Computed values

Calculations on ordered Si0.5Ge0.5 in Pm with GGA-PBE yield a mean atomic volume of 22 Å³/atom.
With MACE-MPA-0 (machine-learned potential), we obtain for the Fe-Ir-Ni compound Fe2IrNi2 in R-3m (remark: not the ground state) a mean atomic volume of 12 Å³/atom.
With r2SCAN meta-GGA, we obtain for the Rh-Co compound RhCo in Imma (remark: doubtful: a missing or small moment may come from starting with too little spin, or none) a D(E) averaged from about 0.4 eV below to about 0.4 eV above EF of 1.671 states/eV per atom.
Calculations on MgAlCH in P4/mmm with PBE+D3 yield a computed VBM–CBM gap of 0.0 eV.
With HSE06 hybrid DFT, we obtain for the magnesium vanadium nitride Mg4VN4 in P-43m (-2.4% biaxial strain parallel to (110)) a largest local magnetic moment (spin contribution) of 1.006 Bohr magnetons.
Measurements on Ba2In2O5 (Ima2) find an optical gap of 2.94 eV (at an unstated temperature, by diffuse reflectance spectroscopy, on a polycrystal). With GGA-PBE, we obtain for Ba2In2O5 in Ima2 a computed lowest direct bandgap of 0.929 eV.
With EAM (force field), we obtain for the Co-Pt-Al compound Co2PtAl in Pmmm a mean atomic volume of 13 Å³/atom.
Calculations on ordered AlP0.5Sb0.5 in P3m1 with PET-MAD-S 1.6+D3(BJ) (machine-learned potential) yield a mean atomic volume of 24 Å³/atom.
With MACE-MPA-0 (machine-learned potential), we obtain for the niobium vanadium oxide NbV2O6 in P-3m1 a mean atomic volume of 10 Å³/atom.
With GGA-PBEsol, we obtain for the platinum palladium iridium silicide Pt2PdIrSi4 in Pm a heat of formation of -0.7 eV per atom.
With GGA-PBE, we obtain for the cadmium aluminum oxide Cd2AlO4 in Fd-3m a mean atomic volume of 13 Å³/atom.
With GGA-PBE, we obtain for the scandium silicide ScSi3 in Pm-3m (lattice parameters set to ScGa3 values) (remark: doubtful) a D(E) averaged from about 0.2 eV below to about 0.2 eV above EF of 0.471 states/eV per atom and a Fermi velocity averaged over the Fermi surface of 6.941 10⁵ m/s.